Calculated properties

Q: What does r2SCAN+rVV10 give for CaLaFeSnO$_{6}$ [Pc, no. 7] (remark: not the ground state)?
A: The calculated maximum bandgap in the neighbourhood of the Fermi energy is 1.487 eV and the calculated energy gap between occupied and unoccupied states is 1.487 eV.

Task: estimate the r2SCAN meta-GGA result for a neutral P-on-Al antisite defect (site 1 of 2) in Ga$_{5}$Al$_{2}$P$_{7}$ [Cm, no. 8] (42-atom supercell).
Answer: calculated maximum bandgap in the neighbourhood of the Fermi energy 1.000 eV and calculated energy gap between occupied and unoccupied states 0.427 eV

Q: What does HSE06 hybrid DFT give for N substituting for O (site 3 of 4) in SnGe3O8 [P2/m] (1 in 32)?
A: The calculated maximum bandgap in the neighbourhood of the Fermi energy is 3.232 eV, the calculated energy gap between occupied and unoccupied states is 3.232 eV, the total magnetic moment per cell is 1 Bohr magnetons and the highest spin magnetic moment among all atomic sites is 0.746 Bohr magnetons.

Q: What does HSE06 hybrid DFT give for CsInBr3 [R-3]?
A: The calculated maximum bandgap in the neighbourhood of the Fermi energy is 1.437 eV and the calculated energy gap between occupied and unoccupied states is 1.437 eV.

Task: estimate the HSE06 hybrid DFT result for a neutral Li interstitial defect in PbGe$_{2}$Br$_{6}$ [R-3m, no. 166] (36-atom supercell) (remark: doubtful: the cells may differ in a second way, such as a distortion that only some of them made, so their differences needn't come from the stated change).
Answer: calculated maximum bandgap in the neighbourhood of the Fermi energy 2.851 eV

Q: What does RS-DDH give for Bi-site Ti (7-fold site) in Bi$_{2}$OSF$_{2}$ [Pmc2$_{1}$, no. 26] (1 of 8 replaced)?
A: The calculated maximum bandgap in the neighbourhood of the Fermi energy is 1.852 eV, the calculated energy gap between occupied and unoccupied states is 1.181 eV, the total magnetic moment per cell is 1 Bohr magnetons and the highest spin magnetic moment among all atomic sites is 0.357 Bohr magnetons.

Task: estimate the HSE06 hybrid DFT result for LaBiO4 [P21/c] (remark: doubtful).
Answer: calculated maximum bandgap in the neighbourhood of the Fermi energy 2.400 eV

Task: estimate the HSE06 hybrid DFT result for S-site P in ordered Cd$_{0.8}$Hg$_{0.2}$S$_{0.2}$Te$_{0.8}$ [R3m, no. 160] (1 of 4 replaced).
Answer: calculated maximum bandgap in the neighbourhood of the Fermi energy 0.963 eV and calculated energy gap between occupied and unoccupied states 0.000 eV

Task: estimate the HSE06+D3(BJ) result for Bi-site As (3-fold site) in BiAt [C2/m, no. 12] (1 of 12 replaced).
Answer: calculated maximum bandgap in the neighbourhood of the Fermi energy 0.799 eV and calculated energy gap between occupied and unoccupied states 0.799 eV

Task: estimate the MGGAC result for NiN2S2 [C2/m].
Answer: calculated maximum bandgap in the neighbourhood of the Fermi energy 0.798 eV and calculated energy gap between occupied and unoccupied states 0.798 eV

Q: What does HSE06 hybrid DFT give for a neutral Zn-site vacancy (site 2 of 3) in ordered Mg$_{0.125}$Cd$_{0.125}$Zn$_{0.75}$S [P-42m, no. 111] (32-atom supercell) (remark: doubtful: the moment doesn't fit the electron count, so bands are partly filled on this k-mesh)?
A: The calculated maximum bandgap in the neighbourhood of the Fermi energy is 2.420 eV, the calculated energy gap between occupied and unoccupied states is 0.000 eV, the total magnetic moment per cell is 1.734 Bohr magnetons and the highest spin magnetic moment among all atomic sites is 0.270 Bohr magnetons.

Task: estimate the HSE06+D3(BJ) result for TiPt$_{3}$S$_{8}$ [P-3m1, no. 164].
Answer: calculated maximum bandgap in the neighbourhood of the Fermi energy 0.239 eV and calculated energy gap between occupied and unoccupied states 0.239 eV

Q: What does HSE06 hybrid DFT give for ordered Ba$_{0.5}$Sr$_{0.5}$Al$_{2}$O$_{4}$ [Imm2, no. 44]?
A: The calculated maximum bandgap in the neighbourhood of the Fermi energy is 6.150 eV and the calculated energy gap between occupied and unoccupied states is 6.150 eV.

Q: What does r2SCAN+D4 give for P-site Se (site 3 of 7) in Ga$_{6}$Al$_{2}$NP$_{7}$ [R3m, no. 160] (1 of 21 replaced)?
A: The calculated maximum bandgap in the neighbourhood of the Fermi energy is 0.502 eV and the calculated energy gap between occupied and unoccupied states is 0.000 eV.

In experiments on undoped ZnSnP2 (I-42d), the band gap is 1.68 eV.
Q: What does PBEsol+U give for Mo substituting for Sn in chalcopyrite ZnSnP2 [I-42d] (1 in 10)?
A: The calculated maximum bandgap in the neighbourhood of the Fermi energy is 0.250 eV and the calculated energy gap between occupied and unoccupied states is 0.250 eV.

Q: What does HSE06 hybrid DFT give for GaAlSb2 [C222]?
A: The calculated maximum bandgap in the neighbourhood of the Fermi energy is 1.275 eV and the calculated energy gap between occupied and unoccupied states is 1.275 eV.

Task: estimate the DFT (PBEsol) result for Ga$_{12}$Al$_{9}$Ge$_{2}$P$_{19}$ [P1, no. 1] (middle pair).
Answer: calculated maximum bandgap in the neighbourhood of the Fermi energy 1.096 eV and calculated energy gap between occupied and unoccupied states 0.000 eV

Task: estimate the HSE06 hybrid DFT result for a neutral O interstitial defect in ordered In$_{0.6}$Ga$_{0.4}$Sb [Cm, no. 8] (30-atom supercell).
Answer: calculated maximum bandgap in the neighbourhood of the Fermi energy 0.543 eV and calculated energy gap between occupied and unoccupied states 0.543 eV

Q: What does HISS give for a neutral P-site vacancy (next to 4 Al) in InAl$_{2}$N$_{2}$P [Cm, no. 8] (36-atom supercell)?
A: The calculated maximum bandgap in the neighbourhood of the Fermi energy is 0.860 eV, the calculated energy gap between occupied and unoccupied states is 0.659 eV, the total magnetic moment per cell is 1 Bohr magnetons and the highest spin magnetic moment among all atomic sites is 0.113 Bohr magnetons.

Task: estimate the EV93 result for the neutral Sb self-interstitial in BaCaSbBr [R-3m, no. 166] (32-atom supercell).
Answer: calculated maximum bandgap in the neighbourhood of the Fermi energy 0.702 eV and calculated energy gap between occupied and unoccupied states 0.000 eV

Task: estimate the r2SCAN meta-GGA result for Ca$_{4}$O$_{3}$F$_{2}$ [C2/m, no. 12].
Answer: calculated maximum bandgap in the neighbourhood of the Fermi energy 4.679 eV and calculated energy gap between occupied and unoccupied states 4.679 eV

Task: estimate the PBEsol0 result for ordered MoSSe$_{0.75}$Te$_{0.25}$ [Cm, no. 8].
Answer: calculated maximum bandgap in the neighbourhood of the Fermi energy 1.736 eV and calculated energy gap between occupied and unoccupied states 1.736 eV

Q: What does r2SCAN meta-GGA give for Re substituting for Ta in GdTaO4 [P2/c] (1 in 4)?
A: The calculated maximum bandgap in the neighbourhood of the Fermi energy is 1.920 eV and the calculated energy gap between occupied and unoccupied states is 1.020 eV.

Task: estimate the HLE16 result for O-site As (4-fold site) in Ba$_{2}$LaTaO$_{6}$ [C2/m, no. 12] (1 of 24 replaced) (remark: doubtful).
Answer: calculated maximum bandgap in the neighbourhood of the Fermi energy 0.628 eV

Q: What does DFT-LDA give for S substituting for Se (site 1 of 4) in KSb2Se4 [P-1] (1 in 16)?
A: The calculated maximum bandgap in the neighbourhood of the Fermi energy is 0.882 eV and the calculated energy gap between occupied and unoccupied states is 0.882 eV.

Task: estimate the DFT (PBEsol) result for Si-site Ga in Cu$_{2}$SiSe$_{3}$ [Cmc2$_{1}$, no. 36] (1 of 6 replaced).
Answer: calculated maximum bandgap in the neighbourhood of the Fermi energy 0.518 eV and calculated energy gap between occupied and unoccupied states 0.000 eV

Experimentally, undoped LiNbO3 (R3c) has a band gap of 4.0 eV (approximate value).
Task: estimate the HSE06 hybrid DFT result for Ru substituting for Li in ferroelectric LiNbO3 [R3c] (12.5% Ru).
Answer: calculated maximum bandgap in the neighbourhood of the Fermi energy 2.676 eV and calculated energy gap between occupied and unoccupied states 0.000 eV

Task: estimate the r2SCAN meta-GGA result for a neutral Sb-site vacancy (next to 1 Al and 3 Ga) in ordered Ga$_{0.75}$Al$_{0.25}$P$_{0.5}$Sb$_{0.5}$ [Pm, no. 6] (32-atom supercell).
Answer: calculated maximum bandgap in the neighbourhood of the Fermi energy 0.230 eV and calculated energy gap between occupied and unoccupied states 0.230 eV

Task: estimate the HSE06 hybrid DFT result for a neutral Te-on-Cd antisite (site 3 of 7) in Cd7ZnSeTe7 [R3m] (48-atom cell).
Answer: calculated maximum bandgap in the neighbourhood of the Fermi energy 0.905 eV and calculated energy gap between occupied and unoccupied states 0.905 eV

Q: What does HSE06 hybrid DFT give for Zr-site Pt in scheelite-type zirconium orthogermanate (1 of 4 replaced)?
A: The calculated maximum bandgap in the neighbourhood of the Fermi energy is 3.629 eV and the calculated energy gap between occupied and unoccupied states is 3.629 eV.

Experimentally, undoped CaTiO3 (Pnma) has a band gap of 3.62 eV.
Q: What does r2SCANh give for O-site As (4-fold site) in CaTiO$_{3}$ (calcium titanium oxide) [Imma, no. 74] (1 of 24 replaced)?
A: The calculated maximum bandgap in the neighbourhood of the Fermi energy is 1.495 eV, the calculated energy gap between occupied and unoccupied states is 1.495 eV, the total magnetic moment per cell is 1 Bohr magnetons and the highest spin magnetic moment among all atomic sites is 0.386 Bohr magnetons.

Q: What does HSE06 hybrid DFT give for In substituting for Zn (site 2 of 4) in Mg2Zn4S5Se [Cm] (1 in 12)?
A: The calculated maximum bandgap in the neighbourhood of the Fermi energy is 2.145 eV and the highest spin magnetic moment among all atomic sites is 0.242 Bohr magnetons.